## ZrTe2 [R-3m]
DFT-LDA results
cell volume per atom: 29.4 Å³ per atom

## CaScLi2Ga2 [P-3m1]
PET-OMat-S (machine-learned potential) results
cell volume per atom: 21.0 Å³ per atom

## Cs2CaH2F2 [I4/mmm], at 1 GPa
PBE0+SOC results
cell volume per atom: 22.0 Å³ per atom

## gamma-MoC [P-6m2], +1% biaxial strain in the (0001) plane
HSE06 hybrid DFT results
cell volume per atom: 10.3 Å³ per atom

## Pt5Ni [P4/mmm]
PET-OMat-S (machine-learned potential) results
cell volume per atom: 14.8 Å³ per atom

## Ta3W2Ru [P4/mmm]
optB88-vdW results
cell volume per atom: 16.6 Å³ per atom

## Sr2ZnO2Br2 [C2/m], +0.5% biaxial strain in the (100) plane
DFT-LDA results
cell volume per atom: 20.5 Å³ per atom

## BaGaSi [P-6m2]
DFT (PBEsol) results
cell volume per atom: 25.8 Å³ per atom

## Cd2Zn2Se3Te [R3m]
r2SCAN+rVV10 results
cell volume per atom: 26.8 Å³ per atom

## Sr4ZrPb3O12 [P-1], -0.8% biaxial strain in the (010) plane
r2SCAN+SOC results
cell volume per atom: 14.3 Å³ per atom

## Ta3Nb2 [I4/mmm]
mBEEF results
cell volume per atom: 17.4 Å³ per atom

## Ta6NiPt3 [Amm2], +1.5% biaxial strain in the (100) plane
HSE06 hybrid DFT results
cell volume per atom: 16.8 Å³ per atom

## HgSe [P42/mnm]
r2SCAN+D3(BJ)-ATM results
cell volume per atom: 30.7 Å³ per atom
experiment: HgSe (F-43m): volume 28.15 Å³/atom (diffraction)

## TiCuPtAl [F-43m]
EAM (force field) results
cell volume per atom: 15.1 Å³ per atom

## YScInN3 [P3m1], -1% biaxial strain in the (0001) plane
PET-OMAD-S (machine-learned potential) results
cell volume per atom: 12.5 Å³ per atom

## YOH [R-3m]
r2SCAN+D3(BJ) results
cell volume per atom: 12.5 Å³ per atom

## Pt4Au [I4/m]
MACE-MPA-0 (machine-learned potential) results
cell volume per atom: 16.1 Å³ per atom

## Cd4S3Se [Pmm2]
Stillinger-Weber (force field) results
cell volume per atom: 25.5 Å³ per atom

## MgCu2GeSe4 [I-42m], +3% uniaxial strain along [001]
PET-OMat-S (machine-learned potential) results
cell volume per atom: 23.5 Å³ per atom

## Ag2ZrSeTe2 [Cmc21]
PET-OMat-S (machine-learned potential) results
cell volume per atom: 26.4 Å³ per atom

## double perovskite K2LiAlH6, at 1.5 GPa
PET-OMat-S (machine-learned potential) results
cell volume per atom: 11.4 Å³ per atom

## SiGeC3 [Cm]
GFN1-xTB (tight binding) results
cell volume per atom: 10.8 Å³ per atom

## Pb2SrS3 [P-3m1]
DFT (PBEsol) results
cell volume per atom: 26.1 Å³ per atom

## AgRhF4 [Cmmm]
SevenNet-l3i5+D3(BJ) (machine-learned potential) results
cell volume per atom: 15.1 Å³ per atom

## LaZrNi2Ge2 [P-3m1]
LAK results
cell volume per atom: 19.1 Å³ per atom

## GaB2Sb3 [P3m1]
HSE06 hybrid DFT results
cell volume per atom: 21.2 Å³ per atom

## CdHg2ZnTe4 [P-4m2], -1% biaxial strain in the (110) plane
r2SCAN meta-GGA results
cell volume per atom: 33.3 Å³ per atom

## NaO [P-6m2]
MACE-MPA-0+D3(BJ) (machine-learned potential) results
cell volume per atom: 13.2 Å³ per atom
experiment: NaO (P-62m): volume 12.48 Å³/atom (diffraction)

## InGaAlSb2As [Cc]
DFT-LDA results
cell volume per atom: 27.6 Å³ per atom

## FeNi2Te4 [C2/m], at 5 GPa
DFT (PBEsol) results
cell volume per atom: 18.3 Å³ per atom

## WRuCu2 [Cmcm]
HSE06 hybrid DFT results
cell volume per atom: 13.3 Å³ per atom

## Be2ZnHgS4 [P-42m], +1% biaxial strain in the (001) plane
N12-SX results
cell volume per atom: 18.3 Å³ per atom